Computed values

3R-WS2
functional: r2SCAN+D3(BJ)
remark: without LO-TO splitting
highest Γ-point phonon frequency: 439 1/cm
lab value: WS2 (P63/mmc): highest zone-centre phonon 438.3 cm⁻¹ (powder, 300 K, infrared reflectance)

CaHfF6 (Fm-3m)
functional: PBEsol
remark: doubtful: two programs disagree under PBEsol; without LO-TO splitting
highest Γ-point phonon frequency: 642 1/cm

Bi3AlTe6 (R3m)
functional: rVV10
remark: without LO-TO splitting
highest Γ-point phonon frequency: 239 1/cm

NbV2SiC4 (P3m1)
functional: HSE06
remark: without LO-TO splitting
highest Γ-point phonon frequency: 766 1/cm

SrO2 (Immm), with the lattice vectors of CaO2
functional: HSE06
remark: without LO-TO splitting
highest Γ-point phonon frequency: 1022 1/cm
lab value: unstrained SrO2 (I4/mmm): highest zone-centre phonon 865 cm⁻¹ (powder, Raman)

In2Al3Sb5 (Imm2)
functional: r2SCAN
remark: without LO-TO splitting
highest Γ-point phonon frequency: 311 1/cm

Zr2TiNb6 (Fmmm), at 6 GPa
functional: PBEsol
remark: without LO-TO splitting
highest Γ-point phonon frequency: 199 1/cm

Eu2Cu2SiGe (P-6m2), with the lattice vectors of Ca2Cu2SiGe
functional: PBEsol
remark: without LO-TO splitting
highest Γ-point phonon frequency: 311 1/cm

Cu2HgTiSSe3 (Cm), [001], [010] shear strain component = +3%
functional: SevenNet-l3i5+D3(BJ) (machine-learned potential)
remark: without LO-TO splitting
highest Γ-point phonon frequency: 411 1/cm

NbV2Si6 (C222)
functional: r2SCAN
remark: without LO-TO splitting
highest Γ-point phonon frequency: 436 1/cm

Ba4AsBiO (I4mm)
functional: PET-OMAD-S (machine-learned potential)
remark: without LO-TO splitting
highest Γ-point phonon frequency: 281 1/cm

Ca2Cu4Te3Se (Cm), at 6 GPa
functional: SevenNet-l3i5 (machine-learned potential)
remark: without LO-TO splitting
highest Γ-point phonon frequency: 217 1/cm